Q: What does HSE06 give for LuV2O6 (P-1)?
A: The calculated Eg (direct) is 2.37 eV and the crystal density is 5.86 g/cm³.

Task: estimate the HSE06 result for Sb2Te2S (R-3m).
Answer: calculated Eg (direct) 0.50 eV

When HgS (P3121) is measured, the band gap is 2.1 eV (red HgS) and the band gap is 2.27 eV (roughly, an optical gap, at an unstated temperature).
Q: What does HSE06 give for cinnabar (HgS)?
A: The calculated Eg (direct) is 2.26 eV and the calculated band gap with SOC is 2.20 eV.

Task: estimate the r2SCAN result for TaMoN (P4/nmm).
Answer: incompressibility 323 GPa

Task: estimate the r2SCAN result for the (100) surface of Na3La(O2)3 (P213).
Answer: ionization energy 3.92 eV

Q: What does r2SCAN give for KGaTe2 (I4/mcm)?
A: The V/N is 32.7 Å³ per atom.

Q: What does r2SCAN give for the (0001) face of Ti2BN (P-3m1)?
A: The specific surface energy is 2.10 J m⁻².

Task: estimate the r2SCAN+rVV10 result for Na16Hg3Te8 (R3m).
Answer: magnetic moment 0.00 μB per atom